First-principles data

When ordered AuMg0.5Zn0.5 [P4/mmm] is calculated with MACE-MPA-0 (machine-learned potential), the lowest optical phonon frequency at Γ (imaginary shown as negative) is 56.30 cm-1. We ran DFT-PBEsol on Fe3Ge [Fm-3m] (+1.2% [111] uniaxial strain) and found that its lowest optical phonon frequency at Γ (imaginary shown as negative) is 210.8 cm-1. When LaCo2B2 [I4/mmm] (under biaxial strain of -3% in the (001) plane) is calculated with DFT-PBEsol, the lowest optical phonon frequency at Γ (imaginary shown as negative) is 129.9 cm-1, the phonon-induced electrical resistivity parallel to the basal plane at 300 K is 21.59 uOhm cm, the phonon-limited electrical resistivity ρ_c at 300 K is 15.56 uOhm cm, the λ is 0.318 and the 300 K electron mean free path is 7.433 nm. Experiment gives unstrained LaCo2B2 (I4/mmm) a resistivity of 70 μΩ cm (polycrystal, 300 K, DC four-probe). When SrAlF6 [Fm-3m] (on the lattice of CaAlF6) is calculated with DFT (r2SCAN), the lowest optical phonon frequency at Γ (imaginary shown as negative) is -106.7 cm-1. When NiGaAl [F-43m] is calculated with SevenNet-0 (machine-learned potential), the lowest optical phonon frequency at Γ (imaginary shown as negative) is 179.9 cm-1. When BaAgSn3 [I4mm] (constrained to the BaCuSn3 lattice) is calculated with hybrid DFT (HSE06), the lowest optical phonon frequency at Γ (imaginary shown as negative) is 56.85 cm-1. When TiNbAl [P63/mmc] is calculated with DFT (r2SCAN), the lowest optical phonon frequency at Γ (imaginary shown as negative) is 119.3 cm-1. When MgSn4Se5 [R-3m] (under biaxial strain of -0.5% in the (0001) plane) is calculated with DFT (r2SCAN), the lowest optical phonon frequency at Γ (imaginary shown as negative) is 18.33 cm-1. When RbBaHgSb [F-43m] is calculated with DFT-PBEsol, the lowest optical phonon frequency at Γ (imaginary shown as negative) is 41.43 cm-1 and the birefringence (n_e − n_o) is 0.000. When LiBSnO4 [I-4] is calculated with MACE-MPA-0+D3(BJ) (machine-learned potential), the lowest optical phonon frequency at Γ (imaginary shown as negative) is 179.9 cm-1. When ordered Mg0.5Cd0.25Zn0.25S [P-4m2] is calculated with MACE-MPA-0 (machine-learned potential), the lowest optical phonon frequency at Γ (imaginary shown as negative) is 50.37 cm-1. When SrCuPF [P4/nmm] is calculated with DFT-PBEsol, the lowest optical phonon frequency at Γ (imaginary shown as negative) is 89.95 cm-1.